First-principles data

rev-vdW-DF2 run on reaction (MeCp)* → cyclo[C(CH2)CHCHCHCH]* + H* on Ir(111) (remark: not checked against measurements) finished: reaction energy (each species adsorbed separately) = -0.49 eV
HSE06 on r²SCAN geometries run on amorphous In-Ga-Zn oxide (In:Ga:Zn = 1:2:1), metal with a share of the trapped electrons at an O vacancy holding one H (charge -1; with two electrons trapped on metals) (remark: such values missed their lab check, which had only other elements; a learned potential made the glass; some sites may ionize in a larger cell; some sites aren't minima in HSE06; some sites include a lasting rearrangement of the glass; most sites are probably less stable than at charge +1) finished: size of the quadrupole coupling C_Q of ¹¹⁵In (mean over 11 sites where that is In) = 327 MHz, size of the quadrupole coupling C_Q of ¹¹⁵In (lowest of 11 sites where that is In) = 111 MHz, size of the quadrupole coupling C_Q of ¹¹⁵In (highest of 11 sites where that is In) = 406 MHz, scatter (1σ) of the size of the quadrupole coupling C_Q of ¹¹⁵In (over 11 sites where that is In) = 87 MHz
ωB97M-V//r²SCAN+rVV10 run on hydroxylated monoclinic ZrO2(-111) with 4.5 bridging OH/nm², reaction O-Zr(NMe2)3* + H2O → O-Zr(NMe2)2(OH)* + HNMe2 (co-reactant's ligand exchange; following O-H* + Zr(NMe2)4 → O-Zr(NMe2)3* + HNMe2; the grafted Zr is bonded to two O of the surface), slab model with a 1.33 nm² lateral cell (remark: not checked against measurements) finished: adsorption energy before reaction (negative if bound) = -1.25 eV, reaction energy (from the separated reactants to the separated products) = -0.72 eV, reaction energy (from the separated reactants to the separated products, at the best site found) = -0.81 eV, reaction energy (from the separated reactants to the adsorbed products, before desorption) = -1.00 eV, desorption energy of the gaseous product = 0.27 eV
RPBE//rev-vdW-DF2 run on reaction Ti(N(CH3)2)2* → Ti(N(CH3)2)* + N(CH3)2* on Al-terminated Al3Ti(110) finished: activation barrier from the adsorbed reactant = 1.13 eV
DFT (LDA) run on Hf-substituted perovskite SrTiO3 (1 Hf on Ti sites per 4 formula units), film orientation: (001), biaxial strain: +3%, SG: P2, axes: pseudocubic, a ≤ b (remark: not checked against measurements; for one orientation of the dopants; the cell is polar, so this may be a frozen ferroelectric's response; its symmetry isn't settled; omits the quantum motion that keeps real SrTiO3 non-polar; includes local shifts around the defects) finished: ionic polarization from formal charges = 25.2 μC/cm²
DFT-r2SCAN run on a-InGaZnO (In:Ga:Zn = 2:1:1), In atom (bonded to 6 O at 2.05 to 2.55 Å), quenched structure 4, no defects (remark: such values missed their lab check, which had only other elements; a learned potential made the glass; the sign means little, as η is near 1) finished: quadrupole coupling C_Q of ¹¹⁵In = 223 MHz, field-gradient asymmetry η = 0.98
scalar-relativistic CCSD(T) run on an isolated pair of neutral K and Ta atoms, lowest electronic state found, relative to the separate atoms (remark: not checked against measurements; lacks spin-orbit coupling, which matters here; less sure, as one determinant describes the pair poorly) finished: interaction energy (2 Å apart) = 3.103 eV, interaction energy (2.2 Å apart) = 1.586 eV
PBEsol ΔSCF on r²SCAN geometries run on orthorhombic Hf0.5Zr0.5O2 thin film between (111)-oriented TiN electrodes, O atom (bonded to 3 Ti at 1.99 to 2.13 Å and 1 Zr at 2.03 Å; 1.1 Å outside the electrode's outer plane that the polarization points towards) in a stack (remark: atoms' shifts narrowly missed their lab check; one small model of the interface; the stack's own moments are left out; the oxide's binding energies are probably too high) finished: core-level O 1s binding energy (from the Fermi level, calibrated to one measured line) = 531.20 eV
r²SCAN + T-matrix and Boltzmann transport run on zinc blende boron monophosphide in F-43m, Sb incorporated on the B sublattice (SbB), charge state 0, 1×10²⁰ defects per cm³ (remark: this method missed its lab check; rough, as its electronic state depends on the k-points) finished: lattice thermal conductivity at 200 K = 165 W/(m K), lattice thermal conductivity at 400 K = 105 W/(m K), lattice thermal conductivity at 600 K = 82.0 W/(m K)
DFT-r2SCAN run on a-InGaZnO4 obtained at a quenching rate of 270 K ps⁻¹, In atom (bonded to 4 O; 3.87 Å from the defect) at an O vacancy holding one H (charge -1; as H on metal; the missing O was bonded to 2 In and 1 Ga; nearest metals Zn at 1.7 Å, In at 2.0 Å, In at 2.5 Å, Zn at 3.0 Å and Ga at 3.5 Å) (remark: such values missed their lab check, which had only other elements; a learned potential made the glass; it may ionize in a larger cell; metals trap two of the electrons, and in HSE06 such forms are almost never as stable as charge +1) finished: quadrupole coupling C_Q of ¹¹⁵In = 192 MHz, field-gradient asymmetry η = 0.36
PBEsol on HSE06+D3(BJ) geometries run on a-HfO2/1L-WS2 heterostructure, O dangling bond (backed by three Hf) (charge -1; 2.0 Å into the amorphous HfO2 from the interface; nearest its centre are O at 0.0 Å, Hf at 2.2 Å and Hf at 2.2 Å) in a stack (remark: atoms' shifts narrowly missed their lab check; one small model of the interface) finished: initial-state O 1s binding-energy shift caused by the defect (mean over 2 atoms 3.0 Å from the defect's centre) = -0.24 eV, initial-state O 1s binding-energy shift caused by the defect (one atom 3.1 Å from the defect's centre) = -0.22 eV, initial-state O 1s binding-energy shift caused by the defect (one atom 3.2 Å from the defect's centre, the lower in value of 2 sorts there) = -0.26 eV, initial-state O 1s binding-energy shift caused by the defect (one atom 3.2 Å from the defect's centre, the higher in value of 2 sorts there) = -0.15 eV, initial-state Hf 4f binding-energy shift caused by the defect (one atom 3.7 Å from the defect's centre) = -0.17 eV, initial-state O 1s binding-energy shift caused by the defect (mean over 2 atoms 3.8 Å from the defect's centre) = -0.28 eV
binary-encounter-Bethe (BEB) theory on Hartree-Fock orbitals with an ωB97M-V threshold run on gaseous PMe2Ph, name: dimethyl(phenyl)phosphine (remark: not checked against measurements) finished: total electron-impact ionization cross section at 70 eV = 21.9 Å², total electron-impact ionization cross section at 100 eV = 21.1 Å², total electron-impact ionization cross section at 200 eV = 16.5 Å², total electron-impact ionization cross section at 500 eV = 9.54 Å², total electron-impact ionization cross section at 1000 eV = 5.75 Å²
r²SCAN+rVV10 run on polar o-ZrO2 with 3.12% of the cations replaced by Be and 1.56% of the O sites left vacant as compensation, (001) thin film under -2% epitaxial strain, equal biaxial, one Zr31BeO63 SQS supercell, single-domain, Cartesian 1 along the longest lattice vector of the polar cell, 3 along +P with fluorite as the zero of polarization (remark: not checked against measurements) finished: elastic constant C11 = 406 GPa, elastic constant C22 = 362 GPa, elastic constant C33 = 377 GPa, elastic constant C23 = 125 GPa, elastic constant C13 = 139 GPa, elastic constant C12 = 193 GPa
HISS run on Si(001)/SiO2 interface, Si dangling bond (backed by three Si, a model of the Pb1 centre) with added S near the interface, 0.7 Å deep in Si, measured from interface 2 (remark: one site in one model; a lower structure may be missing; the passivant also bonds to other atoms; the same calculation in HSE06 missed its lab check) finished: transition level above valence band of Si (+1/0) = 0.25 eV, transition level above valence band of Si (0/-1) = 0.78 eV
CCSD(T)//ωB97X-D3(BJ) run on the gas-phase dissociative electron attachment e⁻ + TeF2 → TeF⁻ + F (remark: not checked against measurements) finished: thermochemical threshold energy at 0 K = 1.57 eV
rev-vdW-DF2 run on Rh(CH2CHCCH2)/Rh(211) finished: net Bader charge on the adsorbate = -0.10 e, work function change on adsorption (one adsorbate per 1.07 nm²) = -0.51 eV, highest harmonic wavenumber of the adsorbate = 3096 cm-1
binary-encounter-Bethe (BEB) theory on Hartree-Fock orbitals with an ωB97M-V threshold run on gaseous Hf(MeCp)Me(OMe), name: methoxo(methyl)(methylcyclopentadienyl)hafnium (remark: not checked against measurements; Hartree-Fock's electronic state may differ from DFT's) finished: peak total electron-impact ionization cross section = 25.5 Å², electron energy at the peak of the ionization cross section = 73 eV
DFT-PBEsol run on trigonal NiCuSb2 in P-3m1 finished: lattice constant a = 4.0439 Å, lattice constant c = 5.0487 Å; vs experiment: a = 4.051, c = 5.138 Å (diffraction)
DFT-r2SCAN run on hydrogen interstitial (H_i) in a-In-Ga-Zn-O with In:Ga:Zn = 1:3:6, averaged over oxygen sites bound to 1 indium, 2 gallium and 1 zinc atoms (remark: a learned potential made the glass; not checked against measurements) finished: energy relative to the average O site (charge +1) = 0.25 eV
optB88-vdW//rev-vdW-DF2 run on Ru adatom formation via Ru(CH2C(CH)CH2)* → Ru* + CH2C(CH)CH2* on the Al-terminated (100) face of RuAl (remark: the same calculation in rev-vdW-DF2 missed its lab check) finished: activation barrier from the adsorbed reactant = 0.74 eV
optB88-vdW//rev-vdW-DF2 run on dissociation of adsorbed CH3C(CH)CHC(C)CH2 into adsorbed CH3C(C)CHC(C)CH2 and H on Ru(10-15) (remark: the same calculation in rev-vdW-DF2 missed its lab check) finished: activation barrier from the adsorbed reactant = 0.65 eV
r²SCAN + defect scattering theory run on tetragonal CuAl2 (copper dialuminide) in I4/mcm, off-center Ar on the Cu site (remark: not checked against measurements; a host atom left its site as it relaxed) finished: residual resistivity in the dilute limit (averaged over directions) = 14.1 μΩ cm per at.%, residual resistivity in the dilute limit (along a) = 14.8 μΩ cm per at.%, residual resistivity in the dilute limit (along c) = 12.7 μΩ cm per at.%
DFT-HSE06 run on freestanding 1T-HfS2 monolayer with one Sb adatom (remark: depends on the cell's size; a charge is only barely stable; such values missed their lab check) finished: transition level above valence band (0/-1) = 2.10 eV, transition level below conduction band (0/-1) = 0.08 eV, transition level relative to the vacuum level (0/-1) = -4.96 eV
PBE0-D3(BJ) run on gas-phase reaction HfF3(OH) → HfF2(OH) + F (remark: not checked against measurements) finished: bond dissociation enthalpy at 298 K = 649.0 kJ/mol, reaction entropy at 298 K and 1 bar = 144 J/(mol K)
B2GP-PLYP-D3(BJ)//ωB97X-D3(BJ) run on gas-phase dissociative ionization e⁻ + Zn(CH2SiMe3)Cl → ZnCl⁺ + CH2SiMe3 + 2 e⁻ (remark: not checked against measurements) finished: thermochemical threshold energy at 0 K = 12.14 eV
DFT-r2SCAN run on Li2Pt in P6/mmm, r2SCAN structure (remark: the lattice has imaginary phonons at 295 K in one or more functionals) finished: mean Fermi velocity = 9.66 ×10⁵ m/s
PBEsol on HSE06 geometries run on cubic MgO (magnesium monoxide) in Fm-3m, magnesium divacancy (VMg–VMg), charge -2, spin 1, about D2h symmetry, nucleus: O with 5 Mg at 2.01 to 2.06 Å, 3.16 Å from the atom with the most spin, mean of 4 alike finished: isotropic ¹⁷O hyperfine coupling a = -2.07 MHz, axial ¹⁷O hyperfine coupling b (A∥ = a + 2b) = -4.67 MHz, quadrupole coupling eQVzz/h of ¹⁷O = 0.32 MHz, net spin on the atom (in its Voronoi cell) = 0.077 electrons
DFT-r2SCAN run on hexagonal ZnO (zinc monoxide) in P63mc, B4 structure, fully relaxed (pure) shear in the (11-20)[0001] system finished: volume change (at 1.4% shear strain) = 0.0 %, volume change (at 3.5% shear strain) = -0.1 %, volume change (at 7% shear strain) = -0.2 %, volume change (at 10.5% shear strain) = -0.5 %, volume change (at 14% shear strain) = -0.9 %, volume change (at 17.5% shear strain) = -1.4 %
DFT-r2SCAN run on amorphous indium-gallium oxide (1:5 In:Ga), Ga atom (bonded to 4 O; to 5 O without the defect; 3.53 Å from the defect) at an O vacancy (charge +2; the missing O was bonded to 4 Ga; nearest metals Ga at 2.2 Å, Ga at 2.2 Å, Ga at 2.5 Å, Ga at 2.7 Å and Ga at 3.5 Å) (remark: such values missed their lab check; a learned potential made the glass; the sign means little, as η is near 1) finished: quadrupole coupling C_Q of ⁷¹Ga = -14.5 MHz, field-gradient asymmetry η = 0.98
ωB97M-V/C-PCM//B3LYP-D4 run on aqueous oxidation of the Si-Si bond of SiH2-SiH2 in the ring SiH2(SiH2)5 (a cluster model of amorphous silicon) by HO2⁻, explicit solvation by 3 extra waters, 1 molar etchant, oxidation in more than one elementary step (remark: this method missed its lab check) finished: Gibbs energy barrier at 25 °C (largest rise from the reactants or any minimum reached first) = 42.4 kJ/mol, log10 of the Eyring rate per bond in s⁻¹ (25 °C, 1 mol/L of etchant) = 5.4
CCSD(T)//ωB97X-D3(BJ) run on gas-phase ion-pair formation e⁻ + nBuNH2 → CH3CH2CH2CHNH2⁺ + H⁻ + e⁻, parent molecule: butylamine (remark: not checked against measurements) finished: thermochemical threshold energy at 0 K = 8.68 eV
HISS run on a Si dangling bond (backed by three C) with added O near the interface of SiO2 on the polar faces of 4H-SiC, 0.8 Å into the 4H-SiC from interface 1, the Si face, (0001), of 4H-SiC against SiO2 (remark: one site in one model; the site was built around H, so may be tight; a lower structure may be missing; the passivant also bonds to other atoms; the defect moves or rebonds away from this site; not checked against measurements) finished: binding energy (positive if bound) relative to a free O atom (charge +1 before and after) = 3.40 eV, binding energy (positive if bound) relative to a free O atom (Fermi level at the VBM of 4H-SiC) = 3.40 eV